Computed values

crystal; space group; case; functional; remark; result; observed
Nb4Ta4AsP7; Cm, No. 8; molybdenum-for-tantalum substitution (site 2 of 4), 1 in 8; r2SCAN; -; density of states within about 0.4 eV of the Fermi level 0.251 states/eV per atom; -
InAg5; R32, No. 155; -; r2SCAN; -; calculated band gap 0.00 eV; -
NiPd2Pt2Fe4 (100); C2/m, No. 12; 16.1 Å film; PBEsol; -; surface energy 2.25 J/m2; -
Al2AgMn (110); P4/mmm, No. 123; 3.9 Å film; HSE06; -; "spin polarisation near the Fermi level 25.35 %; largest spin moment on one atom 4.161 μB"; -
Sn7Nb10; P-31m, No. 162; cadmium-for-tin substitution (6-fold site), 1 in 14; r2SCAN; -; density of states within about 0.4 eV of the Fermi level 0.550 states/eV per atom; -
Al4Pt2Co (0001); R-3m, No. 166; 13.5 Å film; LDA; doubtful; work function 4.41 eV; -
GaRhSe3; P2_1/m, No. 11; isolated sheet, 2 layers; HSE06+D3; -; calculated smallest direct gap 1.750 eV; -
Zn3MgO4 (100); I4/mmm, No. 139; 6.4 Å film; HISS; -; calculated smallest direct gap 4.321 eV; Mg0.25Zn0.75O (alloy, wurtzite, P63mc): band gap = 3.8 eV (film, 300 K, optical absorption)
Si3GeSn2; P3m1; neutral Si-on-Sn antisite (site 4 of 4), 36-atom cell, from the pure elements; PBEsol; -; formation energy -0.21 eV; -
AuAgBa2O4; P4/mmm, No. 123; -; r2SCAN; -; volume 18.4 Å³/atom; -
FeNi; -; (110)-oriented film, about 10 Å thick ({110} on the underlying cubic axes), with Mn for the outermost Fe; vdW-DF-cx; -; work function 3.70 eV; -
B4CO4; -; (110)-oriented film, about 12 Å thick (on the ordered crystal's own axes); HISS; -; electron affinity 2.06 eV; -
Pt5Mn; Cmmm, No. 65; -; PBEsol; without LO-TO splitting; highest zone-center phonon 219 cm-1; -
MnIr4; I4/m; -; PBEsol; not the ground state; volume 13.5 Å³/atom; -
Bi2LaO4I; P4/mmm, No. 123; neutral vacant iodine site, 32-atom cell, from the pure elements; r2SCAN+SOC; doubtful: it includes the strain energy of another functional's geometry; formation energy 2.16 eV; -
PtHf6P2; P-62m, No. 189; -; MACE-MPA-0 (machine-learned potential); -; "shear modulus (Hill average) 62.02 GPa; Young's modulus (Hill average) 163.7 GPa; elastic constant C11 220.6 GPa; elastic constant C12 124.7 GPa; elastic constant C13 114.6 GPa; elastic constant C33 215.5 GPa"; -
Cu5Au3; Cmmm, No. 65; -; GAM; -; volume 15.0 Å³/atom; -
InGaAs2; -; (110) film, about 8 Å thick, with P for the outermost As; HISS+SOC; -; calculated band gap 1.97 eV; -
BiCu2TlCl6; R-3, No. 148; -; SCAN0; -; "calculated widest gap near the Fermi level 4.187 eV; calculated gap between filled and empty levels 4.187 eV"; -
Al2InNP2; I-4m2, No. 119; neutral lithium interstitial, 30-atom cell; r2SCAN; -; largest shift of a host atom 0.228 Å; -
titanium diselenide; C2/m, No. 12; indium-for-titanium substitution, 1 in 12; rVV10; -; density of states within about 0.4 eV of the Fermi level 0.294 states/eV per atom; -
Os2PbSnBa2O12; C2, No. 5; -; PBEsol; -; formation energy -1.63 eV/atom; -
Al4Ga2AsSb5; Pmm2, No. 25; lead-for-gallium substitution, 1 in 8; r2SCAN; doubtful; substitution energy 1.30 eV; -
Hf4SSe6Te; Cm, No. 8; neutral vacant hafnium site (next to 2 S, 2 Se and 2 Te), 36-atom cell; r2SCAN+D3(BJ)-ATM; -; "calculated widest gap near the Fermi level 0.288 eV; calculated gap between filled and empty levels 0.000 eV"; -